Computed values

tetragonal Zn3SeTe2 (I-4m2); r²SCAN+rVV10+SOC; energy of formation: -0.60 eV per atom
hexagonal intermetallic Li9Sn4 (P63/mmc), -0.8% (0001) biaxial strain; DFT (PBE); density of states within about 0.4 eV of the Fermi level: 0.237 states/eV per atom; energy relative to the unstrained cell: 0.848 meV/atom; mean in-plane stress, positive in tension: -0.686 GPa
trigonal indium gallium nitride In5GaN6 (P31m), uniaxial strain ∥ [1-100]: +1%; PET-OMAD-S (machine-learned potential); volume: 14.8 Å³ per atom
monoclinic ZrSnSi2O8 (Pm); DFT (PBE); volume: 10.5 Å³ per atom
monoclinic hafnium trisulfide (P21/m), +3% (001) biaxial strain; DFT-LDA; volume: 19.9 Å³ per atom
monoclinic zirconium platinum nickel germanide ZrPt2NiGe4 (Pm), uniaxial strain ∥ [010]: -2%; DFT (PBEsol); volume: 16.4 Å³ per atom
orthorhombic ZrHfSiGe (Pmm2); DFT (PBEsol); energy of formation: -0.60 eV per atom
rhombohedral nickel(II) telluride (R-3m); rev-vdW-DF2; density: 7.795 g/cm³; mean distance to the nearest neighbour: 2.478 Å; lattice constant a: 3.816 Å; lattice constant c: 18.89 Å; mean distance from the Ni site to its 6 nearest neighbours: 2.478 Å [experimental value: NiTe (NiAs type, P63/mmc): density 8.08 g/cm³ (powder, pycnometry)]
trigonal calcium cadmium zinc telluride CaCdZnTe3 (P3m1); RPBE+D3 (remark: doubtful: it includes the strain energy of another functional's geometry); energy of formation: -0.65 eV per atom
orthorhombic In5AlAs4N2 (Pmm2); LAK; calculated band gap: 0.00 eV
trigonal ordered Si0.5Ge0.5 (P-3m1); DFT (PBE); volume: 22.1 Å³ per atom
rhombohedral GaInAsSb (R3m), P = 1 GPa; DFT (PBE); lattice constant a: 4.358 Å; lattice constant c: 21.34 Å; density: 5.411 g/cm³; mean distance to the nearest neighbour: 2.574 Å; mean distance from the In site to its 4 nearest neighbours: 2.715 Å
rhombohedral bismuth(III) telluride (R-3m), +2.4% (0001) biaxial strain; GFN1-xTB (tight binding); energy relative to the unstrained cell: 4.610 meV/atom; mean in-plane stress, positive in tension: 1.015 GPa
TiSn2GeO8 (P-1); DFT (PBEsol); calculated band gap: 1.79 eV
Ba3ZrTi2Se9 (P4mm); rSCAN; density of states within about 0.4 eV of the Fermi level: 0.188 states/eV per atom
T1-phase sodium niobium oxide, -3% (001) biaxial strain; DFT (PBEsol); longest distance from Nb to its first shell of neighbours: 1.995 Å; strain normal to the (001) plane: 1.497 %
trigonal rhodium silicide Rh3Si2 (P-3m1), -1% (0001) biaxial strain; MACE-MPA-0 (machine-learned potential) (remark: without LO-TO splitting); top optical phonon: 353 cm⁻¹
monoclinic tungsten zirconium silicide W3Zr2Si4 (C2/m); DFT (r2SCAN); calculated band gap: 0.00 eV
ilmenite NiTiO3 (R-3), -2.4% uniaxial strain along [1-100]; DFT (PBE); volume: 10.2 Å³ per atom [experimental value: unstrained NiTiO3 (R-3): volume 10.11 Å³/atom (diffraction)]
tetragonal intermetallic MnCuHg2 (P4/mmm); DFT (PBE); energy of formation: 0.25 eV per atom
Ti2CN (P4/mmm), +1.5% biaxial strain in the (100) plane; LAK; density of states within about 0.2 eV of the Fermi level: 0.307 states/eV per atom; mean Fermi velocity: 6.283 10⁵ m/s
MgGa2S2Se2 (C2), +1.5% biaxial strain in the (001) plane; CHGNet 0.3.0 (machine-learned potential); volume: 25.2 Å³ per atom
trigonal indium gallium aluminum nitride InGaAlN3 (P3m1); PET-OMat-S (machine-learned potential); energy of formation: -0.55 eV per atom
Li7TaS6 (R3); DFT (PBE) (remark: doubtful: it includes the strain energy of another functional's geometry); energy of formation: -1.22 eV per atom